First-principles data

According to mBEEF, Hg2MgTe3 (space group Imm2) has an average volume per atom of 34.4 Å³/atom.
At the DFT-LDA level, Pb2Cd2S3Te (space group Cm) (uniaxial [010] strain of +1.6%) (remark: doubtful: it relaxed to a cell whose proportions differ from the given one's by over 8%) shows an average volume per atom of 24.0 Å³/atom.
At the HSE06+D3 level, CClN (space group Pmmn) (at 1.5 GPa) shows a distance from carbon to the furthest atom in its first coordination sphere of 1.156 Å and a ΔV/V_0 of -14.31 %.
According to PET-OMAD-S (machine-learned potential), half-Heusler ScPdBi has an isotropic aggregate V_P of 4.021 km/s, a polycrystalline transverse sound velocity of 2.126 km/s and a θ_D from elastic constants of 252.3 K.
At the GW (G₀W₀@HSE06) level, Mg2Pb4Se5Te (space group P3m1) shows a theoretical energy gap of 1.68 eV.
At the GGA-PBEsol level, NbOs3 (space group Pm-3m) (remark: without LO-TO splitting) shows a maximum zone-center phonon frequency (no LO-TO splitting) of 200 cm^-1.
At the r²SCAN level, LaRu2Ga2B (space group P4/mmm) shows a N(E) within ~0.2 eV of E_F of 0.257 states/eV per atom, a free-carrier plasma energy averaged over all directions of 2.725 eV, a Drude ħω_p (ab-plane component) of 2.705 eV, an ω_p ∥ c of 2.765 eV, a bulk resistivity × MFP, directional mean of 30.95 10⁻¹⁶ Ω m² and an ab-plane ρ × λ of 29.37 10⁻¹⁶ Ω m².
According to RS-DDH, Hf2SnSSe5 (space group P3m1) has a theoretical energy gap of 1.11 eV.
According to HSE, Ti3AlC (space group Pm-3m) (biaxially strained by +2.4% in the (001) plane) has an average volume per atom of 14.8 Å³/atom.
At the MVS level, Hg3ZnSTe3 (space group R3m) (-1.2% biaxial strain in the (11-20) plane) shows a theoretical energy gap of 1.31 eV.
According to SevenNet-0 (machine-learned potential), BaTlSe6I (space group P-6m2) has a lowest optical phonon frequency at Γ (imaginary shown as negative) of -27.88 cm^-1.
At the rMS-RPBEl level, GaAl3PBi3 (space group Cm) shows a theoretical energy gap of 0.00 eV.
According to HSE, Mg2GeSiAs4 (space group I-4) has a theoretical minimum vertical band gap of 1.908 eV.
According to r²SCAN, Ti6MoSn (space group Pm-3) has an average volume per atom of 17.2 Å³/atom.
At the N12 level, RbYRuH6 (space group F-43m) shows an ε_s of 53.7.
According to SevenNet-0 (machine-learned potential), LaCu2InO4 (space group P-3m1) (biaxially strained by +3% in the (0001) plane) has a lowest optical phonon frequency at Γ (imaginary shown as negative) of 28.93 cm^-1.
At the r²SCAN level, AgNiP (space group F-43m) shows a formation energy per atom of 0.08 eV atom⁻¹.
At the r²SCAN level, Sc3AlB8 (space group P6/mmm) shows a polycrystalline transverse sound velocity of 7.205 km/s and a θ_D from elastic constants of 1107 K.
According to r²SCAN, AuCu I (uniaxial [100] strain of -2%) has a lowest optical phonon frequency at Γ (imaginary shown as negative) of 138.1 cm^-1.
At the vdW-DF3-opt2 level, Ba3CdSn2O8 (space group Pm) shows an energy of mixing ΔE_mix (reference states: Ba2SnO4 and Cd2SnO4, both in space group Pbam) of 16.31 meV per atom.
At the HSE06+D3(BJ) level, Pt3Se4Te2 (space group P3m1) shows a formation energy per atom of -0.47 eV atom⁻¹.
According to GGA-PBEsol, WVSiGe3 (space group Amm2) has a room-temperature resistivity of 16.5 uOhm cm.
According to DFT-LDA, CoC2N2S2 (space group C2/m) (at p = 0.5 GPa) (remark: doubtful) has an average volume per atom of 13.4 Å³/atom. Measurements on CoC2N2S2 (C2/m) at ambient pressure find a volume of 16.72 Å³/atom (300 K, diffraction).
According to PET-MAD-S 1.6+D3(BJ) (machine-learned potential), B5N4P (space group I-4) has an elastic constant C44 of 348.3 GPa, a Poisson's ratio ν_H in the Hill approximation of 0.115, a Vickers hardness (empirical model) of 45.65 GPa, an isotropic aggregate V_P of 14.37 km/s, a polycrystalline transverse sound velocity of 9.481 km/s and a θ_D from elastic constants of 1618 K.